Task: estimate the PET-OMat-S+D3(BJ) (machine-learned potential) result for Lu3Pt2NiBi3 in Imm2.
Answer: mean atomic volume 22.9 Å3/atom

Task: estimate the PET-OMat-S (machine-learned potential) result for TaMnSi4 in C2/m.
Answer: mean atomic volume 13.3 Å3/atom

Q: What does GGA-PBEsol give for CoPdGe2 in Pmn21?
A: The mean atomic volume is 14.3 Å3/atom.

Q: What does DFT-LDA give for ordered Al0.25Ga0.75P in P-43m?
A: The mean atomic volume is 19.8 Å3/atom.

Task: estimate the GGA-PBE result for ordered W0.5Mo0.5C in P-3m1.
Answer: mean atomic volume 10.6 Å3/atom

Q: What does PET-MAD-S 1.6 (machine-learned potential) give for NbGaC2 in P-3m1?
A: The mean atomic volume is 12.9 Å3/atom.

Task: estimate the MACE-MPA-0 (machine-learned potential) result for CoPtSi2 in Pmn21.
Answer: mean atomic volume 13.5 Å3/atom

Q: What does PET-OMat-S (machine-learned potential) give for GaBAl2As2Sb2 in Cm?
A: The mean atomic volume is 23.8 Å3/atom.

Task: estimate the GGA-PBE result for Ca3Hg3AsP2 in P-62m.
Answer: mean atomic volume 23.8 Å3/atom

Q: What does MACE-MPA-0 (machine-learned potential) give for BaSrPt2Sb6 in Amm2?
A: The mean atomic volume is 28.3 Å3/atom.

Task: estimate the r2SCAN+rVV10 result for Ge2Sb2S5 in P-3m1.
Answer: mean atomic volume 22.1 Å3/atom

Q: What does rev-vdW-DF2 give for Ge2SeS in Pmc21?
A: The mean atomic volume is 22.2 Å3/atom.

Task: estimate the GGA-PBEsol result for In4AlGaP3As3 in Cm.
Answer: mean atomic volume 24.9 Å3/atom

Task: estimate the GGA-PBEsol result for WCrO6 in Imma.
Answer: mean atomic volume 14.2 Å3/atom

Task: estimate the EAM (force field) result for Co5Ag2 in C2/m.
Answer: mean atomic volume 13.1 Å3/atom

Task: estimate the GGA-PBEsol result for monoclinic InGaO3 in C2/m.
Answer: mean atomic volume 12.4 Å3/atom
Experimentally, InGaO3 (P63/mmc) has a volume of 11.42 Å³/atom (diffraction).

Q: What does GGA-PBE give for ordered Al0.5Ga1.5O3 in R3?
A: The mean atomic volume is 9.8 Å3/atom.

Q: What does SevenNet-0+D3(BJ) (machine-learned potential) give for ZnCdGeSiO6 in R3?
A: The mean atomic volume is 10.4 Å3/atom.

Task: estimate the PBE+D3(BJ) result for 2H-VS2 in P63/mmc.
Answer: mean atomic volume 16.5 Å3/atom

Q: What does r²SCAN give for ordered AcOBr0.5Cl0.5 in P4mm?
A: The mean atomic volume is 22.6 Å3/atom.

Task: estimate the GGA-PBE result for ordered InP0.5Sb0.5 in P3m1.
Answer: mean atomic volume 31.3 Å3/atom

Task: estimate the PET-OMat-S (machine-learned potential) result for PdNiGeSi in P21/m.
Answer: mean atomic volume 14.5 Å3/atom

Q: What does GGA-PBEsol give for ordered Hf0.25Zr0.75N in Pm-3m?
A: The mean atomic volume is 11.7 Å3/atom.

Q: What does PBE+D3(BJ) give for Bi4InSbTe9 in Cm?
A: The mean atomic volume is 32.7 Å3/atom.

Q: What does r²SCAN give for YIr2Si2 in I4/mmm?
A: The mean atomic volume is 16.4 Å3/atom.
In the lab, YIr2Si2 (P4/nmm) shows a volume of 16.12 Å³/atom (293 K, diffraction).

Q: What does GFN1-xTB (tight binding) give for SiGe4C3 in P-43m?
A: The mean atomic volume is 15.2 Å3/atom.

Task: estimate the PET-OMat-S+D3(BJ) (machine-learned potential) result for 4H-SnS2 in P63mc.
Answer: mean atomic volume 22.7 Å3/atom

Task: estimate the MACE-MPA-0 (machine-learned potential) result for sinoite (Si2N2O).
Answer: mean atomic volume 12.2 Å3/atom
When Si2N2O (Cmc21) is measured, the volume is 11.70 Å³/atom (diffraction).

Task: estimate the rigid-ion Morse (force field) result for tetragonal BaTiO3 (remark: doubtful).
Answer: mean atomic volume 12.8 Å3/atom
Experimentally, it has a volume of 12.86 Å³/atom (diffraction).

Task: estimate the r²SCAN result for GaAlTeO6 in P-421m.
Answer: mean atomic volume 10.0 Å3/atom

Q: What does PW91 give for zinc-blende Si0.5Ge0.5?
A: The mean atomic volume is 22.0 Å3/atom.

Task: estimate the DFT-LDA result for Na3BSeS2 in C2/c.
Answer: mean atomic volume 20.4 Å3/atom